Computed values

At the PBEsol level, Fe4Ni3 (space group Immm) (-3.6% biaxial strain in the (001) plane) shows a net magnetic moment of 1.65 μB per atom.

According to LDA, monoclinic ordered Hf₀.₅Zr₀.₅TaS₄ (space group P2/m, monoclinic) (ε_[010] = -3%, uniaxial) has a density of states within about 0.4 eV of the Fermi level of 0.335 states/eV per atom.

At the MACE-MPA-0+D3(BJ) (machine-learned potential) level, trigonal scandium indium yttrium nitride (ScIn₂YN₄) (space group P3m1, trigonal) ((11-20) biaxial strain, ε = -3%) shows a volume of 15.3 Å³ per atom.

According to PBEsol, cotunnite-type CaH₂ has a computed smallest direct gap of 3.550 eV.

At the PBE+D3(BJ) level, AlPTe4 (space group I222) shows a density of 5.168 g/cm³, a mean distance to the nearest neighbour of 2.539 Å, a lattice constant a of 6.090 Å, a lattice constant b of 6.348 Å, a lattice constant c of 9.449 Å and a mean distance from the Te site to its 2 nearest neighbours of 2.585 Å.

At the r²SCAN0 level, monoclinic Al₂Ga₄P₃As₃ (space group Pm, monoclinic) shows a computed smallest direct gap of 2.845 eV.

At the PBEsol level, hcp Y (space group P63/mmc) (at 4.5 GPa) shows a volume of 28.4 Å³ per atom. In experiments on Y (P63/mmc) at ambient pressure, the volume is 33.01 Å³/atom (diffraction).

According to revTPSS, gamma-Ge₃N₄ (remark: doubtful) has a hole mass (harmonic mean over directions) of 0.907 m_e.